DFT results

r²SCAN gives LuAlNb2O8 (Cm) a V/N of 13 Å³ per atom.
Experiment gives unstrained SiC (27-layer polytype, R3m) a volume of 10.34 Å³/atom (diffraction). non-SCC DFTB (tight binding) predicts that 27R-SiC (uniaxial strain ∥ [11̄00]: +1.5%) has a V/N of 11 Å³ per atom.
r²SCAN gives tetragonal NaPtPS₄ (I4/mcm, no. 140) a V/N of 24 Å³ per atom.
BEEF-vdW predicts that Sc2TeS (R3m) has a V/N of 21 Å³ per atom.
r²SCAN predicts that orthorhombic BaMgGa₃ (F222, no. 22) has a V/N of 24 Å³ per atom.
HSE gives cubic CoSnSb (F4̄3m, no. 216) a V/N of 19 Å³ per atom.
WC predicts that tetragonal Cs₂BaH₄ (I4/mmm, no. 139) has a V/N of 29 Å³ per atom.
r2SCAN+SOC predicts that CaMgIn (I4/mmm) has a V/N of 28 Å³ per atom.
GGA-PBEsol predicts that tetragonal InGa₂P₃ (I4̄m2, no. 119) ((001) in-plane biaxial strain of +1.2%) has a V/N of 22 Å³ per atom.
When unstrained Sr2Si (Pnma) is measured, the volume is 33.35 Å³/atom (diffraction). r²SCAN gives cubic Sr2Si (Fm-3m) (+0.8% biaxial strain in the (001) plane) a V/N of 38 Å³ per atom.
Experimentally, Sr2In2O5 (Ima2) has a volume of 15.46 Å³/atom (diffraction). r2SCAN+D3(BJ)-ATM gives monoclinic Sr₂In₂O₅ (C2/m, no. 12) a V/N of 15 Å³ per atom.
Experiment gives PbO2 (P42/mnm) a volume of 13.87 Å³/atom (diffraction). MS1 gives PbO2 (I41/amd) a V/N of 16 Å³ per atom.
Experimentally, NaTaO3 (Pm-3m) has a volume of 12.15 Å³/atom (diffraction). MACE-MPA-0 (machine-learned potential) predicts that cubic NaTaO₃ (Pm3̄m, no. 221) has a V/N of 13 Å³ per atom.
GGA-PBEsol predicts that L1₁-ordered PtCu ((112̄0) in-plane biaxial strain of +3%) has a V/N of 14 Å³ per atom.
As measured, unstrained BaCu2S2 (Pnma) has a volume of 19.51 Å³/atom (diffraction). GGA-PBEsol predicts that tetragonal BaCu₂S₂ (I4₁/amd, no. 141) ((001) in-plane biaxial strain of -3%) has a V/N of 23 Å³ per atom.
WC gives orthorhombic SnGe (Pmma, no. 51) (at p = 6 GPa) a V/N of 27 Å³ per atom.